Computed values

Eu3S4 (europium(II,III) sulfide) (I-43d, No. 220) / HSEsol / V/N: 21.6 Å³ per atom; vs experiment: volume = 22.14 Å³/atom (diffraction)
GaCl3 (C2/m) / SCAN / formation energy: -1.29 eV atom⁻¹; vs experiment: formation enthalpy = -525 kJ/mol, or -1.36 eV/atom (298 K, thermochemical tables)
Nd3Te4 (I-43d, No. 220) / BEEF-vdW / formation energy: -1.40 eV atom⁻¹
RbSc(SeO3)2 (P63mc, No. 186) / rVV10 / formation energy: -1.86 eV atom⁻¹
TlHgCl3 (Pnma, No. 62) / HSEsol / formation energy: -0.88 eV atom⁻¹
CoB (cobalt monoboride) (Pnma, No. 62) / PBE / V/N: 7.8 Å³ per atom; vs experiment: volume = 7.86 Å³/atom (diffraction)
chalcopyrite cadmium germanium arsenide (I-42d, No. 122) / r²SCAN / modulus of elasticity in shear (isotropic): 30.9 GPa / E_iso: 79.4 GPa / isotropic Poisson's ratio: 0.284 / stiffness matrix element C11: 92.3 GPa / stiffness matrix element C12: 46.4 GPa / stiffness matrix element C13: 48.5 GPa; vs experiment: shear modulus = 29.5 GPa, Young's modulus = 76.2 GPa, Poisson's ratio = 0.32, C11 = 98 GPa (single crystal), C12 = 59.6 GPa (chalcopyrite, single crystal, 290 K, ultrasonic wave velocity), C13 = 59.6 GPa (single crystal)
tetragonal pentatantalum trisilicide / PET-OMATPES (a learned potential that was trained on r2SCAN), at its own relaxed structure and not DFT's / V/N: 15.8 Å³ per atom; vs experiment: volume = 15.44 Å³/atom (diffraction)
Pb5S2I6 (C2/m, No. 12) / r2SCAN+D4 / calculated minimum vertical gap between the valence and conduction bands: 2.14 eV; vs experiment: optical gap = 2.0 eV (approximate value, reflection spectra)
cubic europium(II) fluoride / PBE+D3 (remark: without LO-TO splitting) / highest optical phonon frequency at Γ: 276 cm⁻¹
Pb2MnO4 (P-421c), on the r2SCAN+U structure / LAK / calculated electronic band gap: 1.81 eV
zinc-blende GaN (F-43m) / MS2 / V/N: 11.5 Å³ per atom; vs experiment: GaN (P63mc): volume = 11.52 Å³/atom (diffraction)
LiNiPO4 (Pnma) / revPBE (remark: without LO-TO splitting) / highest optical phonon frequency at Γ: 1059 cm⁻¹
WCl4 (tungsten tetrachloride) (C2/m, No. 12) / PBE / V/N: 29.5 Å³ per atom
Eu2W3O12 (C2/c) / r2SCANh / formation energy: -2.64 eV atom⁻¹
Cr23C6 (Fm-3m, No. 225) / r²SCAN / total magnetic moment per atom: 0.06 Bohr magnetons per atom
spinel mercury chromium sulfide / revPBE / total magnetic moment per atom: 0.86 Bohr magnetons per atom; vs experiment: saturation moment per atom = 0.78 μB (spinel, in a saturating field, metamagnetic, spiral order in zero field)
Mo (molybdenum) / BLYP / K0: 236 GPa; vs experiment: bulk modulus = 272.5 GPa (300 K)
cristobalite-type BPO4 (I-4) / revTPSS / calculated electronic band gap: 7.68 eV
In4(P2S6)3 (P21/c, No. 14) / optB86b-vdW / a-axis lattice constant: 6.828 Å / lattice constant b: 10.567 Å / lattice parameter c: 18.284 Å / ∠(a, c): 107.44 degrees
M'-type yttrium tantalate / PBE / calculated electronic band gap: 4.07 eV; vs experiment: band gap = 5.1 eV (powder, absorption edge and luminescence excitation)
Rb3Nb2AsSe11 (Cc) / r2SCANh / calculated minimum vertical gap between the valence and conduction bands: 2.10 eV
langasite-type STGS / PBE0 / electronic part of the relative permittivity (εel): 3.09
BaEr2ZnO5 (Pnma, No. 62) / r2SCAN+D3 / a-axis lattice constant: 12.182 Å / lattice constant b: 5.646 Å / lattice parameter c: 6.972 Å; vs experiment: a = 12.298, b = 5.694, c = 7.045 Å (diffraction, on the paper's own axes)
CsCl-type MgAg / revTPSS / stiffness matrix element C33: 90.7 GPa / stiffness matrix element C44: 56.9 GPa / stiffness matrix element C66: 56.9 GPa; vs experiment: C44 = 48 GPa (B2, single crystal, 298 K)
NaCl-type strontium oxide / r²SCAN / highest Γ phonon frequency (with NAC): 470 cm⁻¹ / zone-center LO phonon frequency: 470 cm⁻¹; vs experiment: zone-centre LO phonon = 487 cm⁻¹ (approximate, from high-frequency cut-off, second-order Raman)
Cs2HfF6 (cesium hexafluorohafnate) (P-3m1, No. 164) / HSE06+D3 (remark: the highest polar mode's) / transverse optical phonon frequency at the Γ point: 473 cm⁻¹
rock-salt potassium fluoride, at the r2SCAN geometry / PBEsol (remark: on the structure from r²SCAN, of the electrons alone, at long wavelengths) / refr. index: 1.42 / optical birefringence: 0.000; vs experiment: refractive index = 1.35 (cubic, at 589 nm)
C (Fd-3m) / MS2 / stiffness matrix element C33: 1125 GPa / stiffness matrix element C44: 598 GPa / stiffness matrix element C66: 598 GPa; vs experiment: C44 = 575.8 GPa (diamond, single crystal, 298 K)
K2Cd(CN)4 (Fd-3m) / RPBE / formation energy: -0.09 eV atom⁻¹
TaCl4 (tantalum tetrachloride) (C2/m, No. 12) / r²SCAN / a-axis lattice constant: 12.261 Å / lattice constant b: 6.789 Å / lattice parameter c: 8.397 Å / ∠(a, c): 131.26 degrees; vs experiment: a = 11.898, b = 6.775, c = 8.145 Å (diffraction cell quoted from ICSD 402406, on the paper's own axes)
Sc5Sn3 (P63/mcm, No. 193) / PBE+D3 / V/N: 22.6 Å³ per atom; vs experiment: volume = 22.85 Å³/atom (diffraction)